Q: What does PBE0@PBE give for Ba2CaTeO6 (space group Fm-3m) (P = 6 GPa)?
A: The calculated smallest valence-to-conduction band gap at the same k-point is 6.274 eV.

Q: What does GFN1-xTB (tight binding) give for ordered Ge0.5Si2.5N4 (space group Pm) ((001)-plane biaxial strain: +1.5%)?
A: The calculated smallest valence-to-conduction band gap at the same k-point is 3.957 eV.

Task: estimate the RPBE result for In2Al5As7 (space group I-4m2) (+3% (110) biaxial strain, out-of-plane dimension fixed).
Answer: calculated smallest valence-to-conduction band gap at the same k-point 0.905 eV

Q: What does HSE06@PBE give for AlBN2 (space group C2/m) (P = 1.5 GPa)?
A: The calculated smallest valence-to-conduction band gap at the same k-point is 4.371 eV.

Q: What does GW (G0W0 from PBEsol) give for NaTlGeF6 (space group F-43m)?
A: The calculated smallest valence-to-conduction band gap at the same k-point is 8.726 eV.

Task: estimate the HSE06@PBE result for Mg2SnGeN4 (space group Pc) (+2% [001] uniaxial strain, lateral dimensions fixed).
Answer: calculated smallest valence-to-conduction band gap at the same k-point 2.876 eV

Task: estimate the TASK result for Ba2ZrTiO6 (space group Fm-3m) (P = 5 GPa).
Answer: calculated smallest valence-to-conduction band gap at the same k-point 3.336 eV

Task: estimate the LDA+U result for ZnSnO3 (space group R32) (at 7.5 GPa).
Answer: calculated smallest valence-to-conduction band gap at the same k-point 1.906 eV
Experimentally, ZnSnO3 (R-3) at ambient pressure has a band gap of 3.7 eV (powder, optical absorption).